Calculated properties

PET-OMat-S (machine-learned potential) predicts that ordered In₀.₂₅Al₀.₇₅P (Cm) has a volume of 22.1 Å³ per atom.
SCAN+rVV10 gives Ti8C6SbAs (P2/m) a volume of 12.1 Å³ per atom.
PET-MAD-S 1.6 (machine-learned potential) predicts that the W-Al compound W₃Al₈ (C2/m) has a volume of 14.9 Å³ per atom.
PET-OMat-S (machine-learned potential) gives the Ti-V compound TiV₅ (Cmmm) a volume of 14.0 Å³ per atom.
PBEsol predicts that As₄Si₂Sr₃ (C2/c) has a volume of 26.4 Å³ per atom. When it is measured, the volume is 26.78 Å³/atom (diffraction).
SevenNet-0 (machine-learned potential) gives the Sc-Co-Ni compound Sc₁₀CoNi (P1̄) a volume of 21.6 Å³ per atom.
PBEsol gives the Ni-Pt-Cu compound NiPt₃Cu₁₂ (Im3̄m) a volume of 12.0 Å³ per atom.
PET-OMat-S (machine-learned potential) predicts that La2Ni3Ge (P-6m2) has a volume of 20.2 Å³ per atom.